r2SCAN+rVV10 gives ZrNbAs (I4/mmm, No. 139) a volume of 18.3 Å³/atom.

r2SCAN+D4 gives PoO₂ (Fm3̄m, No. 225) a volume of 13.4 Å³/atom. In the lab, it shows a volume of 14.93 Å³/atom (diffraction).

r2SCAN predicts that CaLa₂ThAs₄ (P4/mmm, No. 123) has a volume of 28.5 Å³/atom.

PBEsol gives LiCaGe₂ (Pnma, No. 62) a volume of 20.4 Å³/atom. In experiments on LiCaGe2 (Pnma), the volume is 21.35 Å³/atom (diffraction).

r2SCAN+rVV10 gives LaTe₂ (P4/nmm, No. 129) a volume of 31.8 Å³/atom. In experiments on it, the volume is 31.74 Å³/atom (diffraction).

r2SCAN+D4 gives LiTi₂N₃ (P3̄m1, No. 164) a volume of 9.5 Å³/atom.

r2SCAN+rVV10 gives PbPdF8 (P-1) a volume of 12.8 Å³/atom.

r2SCAN gives Li3GeO (P4/mmm) a volume of 12.2 Å³/atom.

r2SCAN predicts that Zr₃Si₂ (P4/mbm, No. 127) has a volume of 18.7 Å³/atom.

r2SCAN gives TlCrGeS₄ (Pm, No. 6) a volume of 23.2 Å³/atom.

r2SCAN gives Li₃MgTaO₅ (Cm, No. 8) a volume of 9.3 Å³/atom.

r2SCAN+rVV10 predicts that SnCSb (P3̄m1, No. 164) has a volume of 23.5 Å³/atom.

r2SCAN gives MgAs2O4 (P42/mbc) a volume of 14.0 Å³/atom.

HSE06+D3 predicts that HgIn2Se4 (C2/m) has a volume of 26.8 Å³/atom. As measured, HgIn2Se4 (I-4) has a volume of 28.00 Å³/atom (diffraction).

r2SCAN+rVV10 gives LiPO3 (P64) a volume of 18.5 Å³/atom. Measurements on LiPO3 (P21/c) find a volume of 11.91 Å³/atom (diffraction).

r2SCAN gives Ba₄Ag₃Si₂₀ (Pm3̄n, No. 223) a volume of 21.5 Å³/atom.

r2SCAN+rVV10 gives CsLiMoO₄ (F4̄3m, No. 216) a volume of 20.9 Å³/atom.

r2SCAN+rVV10 predicts that ordered Na₀.₅Li₁.₅S (P4/nmm, No. 129) has a volume of 16.2 Å³/atom.

r2SCAN gives CsMgF₃ (Pm3̄m, No. 221) a volume of 14.8 Å³/atom.

r2SCAN predicts that LiSrAlH6 (F-43m) has a volume of 11.1 Å³/atom.

r2SCAN predicts that RbTaMoO₆ (Cc, No. 9) has a volume of 15.8 Å³/atom.

HSE06+D3 predicts that Bi2Te3 (R-3m) has a volume of 32.4 Å³/atom. In experiments on Bi2Te3 (R-3m), the volume is 33.87 Å³/atom (diffraction).

r2SCAN predicts that KNa₂ (Imma, No. 74) has a volume of 50.9 Å³/atom. In the lab, KNa2 (P63/mmc) shows a volume of 49.76 Å³/atom (diffraction).

r2SCAN gives Zr₅Pb₃P (P6₃/mcm, No. 193) a volume of 21.9 Å³/atom.